Computed values

PET-MAD-S 1.6 (machine-learned potential) predicts that cesium dichlorobromide (space group R3̄m, No. 166) has a C44 of 4.39 GPa, a Poisson's ratio (Hill) of 0.270, a polycrystalline longitudinal elastic wave velocity v_l of 2.439 km s⁻¹, a polycrystalline shear wave velocity of 1.368 km s⁻¹ and a Debye characteristic temperature from elastic data of 140.6 K. PBEsol predicts that Sr2AgO4 (space group I4/mmm) has a DOS within ~0.2 eV of E_F of 0.115 states/eV per atom, a Voigt–Reuss–Hill shear modulus of 58.57 GPa, a VRH Young's modulus of 150.3 GPa, a C11 of 222.7 GPa, a C12 of 48.16 GPa and a C13 of 63.76 GPa. PBEsol predicts that Be₃ZnSe₄ (space group P4̄3m, No. 215) (12 GPa) has a calculated lowest direct bandgap of 2.301 eV. WC gives MgV₂Rh₃ (space group P4/mmm, No. 123) a DOS within ~0.2 eV of E_F of 1.163 states/eV per atom and a max. atomic spin moment m_s of 0.000 μB. r2SCAN predicts that LiGaSSe (space group I212121) has a ⟨ε_∞⟩ of 4.968 and a directionally averaged long-wavelength refractive index of 2.229. MACE-MPA-0 (machine-learned potential) gives Pb₂Si₃C₄Ge (space group I4̄m2, No. 119) (fixed Sn₂Si₃C₄Ge cell) (remark: without LO-TO splitting) a top zone-centre optical mode of 697 cm-1. vdW-DF3-opt1 gives Li3PSe4 (space group Pmn21) a hole effective mass (harmonic mean over directions) of 1.141 m0. PET-MAD-S 1.6 (machine-learned potential) gives potassium metagallate (space group P3̄m1, No. 164) (remark: without LO-TO splitting) a top zone-centre optical mode of 563 cm-1. MACE-MPA-0 (machine-learned potential) predicts that Ba₂SrGa₂ (space group P3̄m1, No. 164) has a Voigt–Reuss–Hill shear modulus of 10.04 GPa, a VRH Young's modulus of 24.65 GPa, a C11 of 35.64 GPa, a C12 of 15.13 GPa, a C13 of 7.75 GPa and a C33 of 16.53 GPa. DSH predicts that CdZn₃Se₄ (space group Pm, No. 6) (fixed MgZn₃Se₄ cell) has a calculated lowest direct bandgap of 2.691 eV. Experimentally, CdZn3Se4 (alloy, F-43m) has a band gap of 2.46 eV (film, 15 K, photoluminescence). LDA predicts that InGaScAsS₃ (space group Cm, No. 8) has a mixing enthalpy with respect to Cm Ga₂ScAsS₃ and Cm In₂ScAsS₃ of 15.43 meV atom⁻¹. HSE06 gives ZnHfO3 (space group R-3) a calculated lowest direct bandgap of 6.033 eV. LDA gives Zr₂Ni₂Si (space group Immm, No. 71) a DOS within ~0.2 eV of E_F of 0.896 states/eV per atom. r2SCAN gives HgGa2S2Se2 (space group C2) (at 3 GPa) an ε_s of 11.4. PBEsol predicts that RuCo₂Ga₃ (space group P4/mmm, No. 123) has a C33 of 316.6 GPa, a C44 of 116.4 GPa, a Poisson's ratio (Hill) of 0.299, a polycrystalline longitudinal elastic wave velocity v_l of 5.864 km s⁻¹, a polycrystalline shear wave velocity of 3.137 km s⁻¹ and a Debye characteristic temperature from elastic data of 454.0 K. r2SCAN predicts that half-Heusler YNiBi (space group F4̄3m, No. 216) (4 GPa) has a hole effective mass (harmonic mean over directions) of 0.190 m0. In the lab, YNiBi (F-43m) at ambient pressure shows a hole mass of 0.4 m_e (powder, 300 K, density-of-states mass from Seebeck and Hall data). HSE06 predicts that BaGaAlSe4 (space group P4/nbm) has an average volume per atom of 29.4 A^3/atom. r2SCAN predicts that wurtzite AlN (space group P63mc) (+1% uniaxial strain along [0001]) has a mean transverse normal strain of -0.182 %. HSE06 gives NbCoSi (space group P4/nmm, No. 129) a calculated band gap of 0.00 eV. BLYP gives GaAl₂As₃ (space group P3m1, No. 156) an average volume per atom of 25.0 A^3/atom. PET-OMAD-S (machine-learned potential) predicts that Be₂SbN₃ (space group Cmc2₁, No. 36) has an average volume per atom of 9.7 A^3/atom. PET-OMat-S (machine-learned potential) gives CaLa₂Ru (space group R3̄m, No. 166) a formation energy per atom of -0.13 eV per atom. r2SCAN gives Ca₃Sn₂PbSe₆ (space group C2/m, No. 12) an average volume per atom of 27.2 A^3/atom. PBEsol gives Cu₄Co₄Pt₂MnNi (space group I4/mmm, No. 139) a net spin moment of 0.95 Bohr magnetons per atom. PBEsol gives bismuth oxytelluride (space group I4/mmm, No. 139) a lowest zone-centre optic mode frequency (negative when imaginary) of 53.67 cm-1. r2SCAN predicts that Zr2S (space group P63/mmc) has a density of 5.811 g/cc, an average nearest-neighbor distance of 2.653 Å, an a of 3.446 Å, a c of 11.92 Å and a mean distance d_avg of the 3 nearest atoms from the Zr site of 2.653 Å. LDA gives ScInN₂ (space group P2/m, No. 10) a polycrystalline shear wave velocity of 4.220 km s⁻¹ and a Debye characteristic temperature from elastic data of 618.6 K. PBEsol gives Cd3Hg2SeTe4 (space group R3m) (-1.6% biaxial strain in the (10-10) plane) a lowest zone-centre optic mode frequency (negative when imaginary) of 15.55 cm-1. PBEsol+U+SOC predicts that EuNiGe3 (space group I4mm) has a DOS within ~0.2 eV of E_F of 0.322 states/eV per atom, a max. atomic spin moment m_s of 6.663 μB and a largest orbital moment magnitude on any atom of 0.063 μB. PBEsol gives CaNiMnGe₂ (space group I4̄m2, No. 119) a net spin moment of 0.46 Bohr magnetons per atom. PBEsol predicts that TlPF6 (space group R-3m) has an average volume per atom of 15.1 A^3/atom. In experiments on TlPF6 (Pa-3), the volume is 15.64 Å³/atom (diffraction). r2SCAN predicts that GaBr₂I (space group P6₃/mmc, No. 194) (-1.5% (112̄0) biaxial strain) has an a of 4.675 Å, a c of 16.98 Å, a density of 3.590 g/cc, an average nearest-neighbor distance of 2.822 Å, a shortest Ga–X distance (X in the first shell) of 3.123 Å and a maximum first-shell Ga–neighbour separation r_max of 3.136 Å.